crystal  space group  case  method  calculated Eg [eV]  measured
orthorhombic Cu₂GeTe₃ (copper germanium telluride)  Imm2  biaxially strained by -1% in the (010) plane  DFT-HSE06  0.00  -
skippenite (Bi2Se2Te)  R-3m  -  HSE06+D3(BJ)  1.04  Bi2Se2Te (alloy, R-3m): band gap 0.25 eV (ARPES at 10-80 K)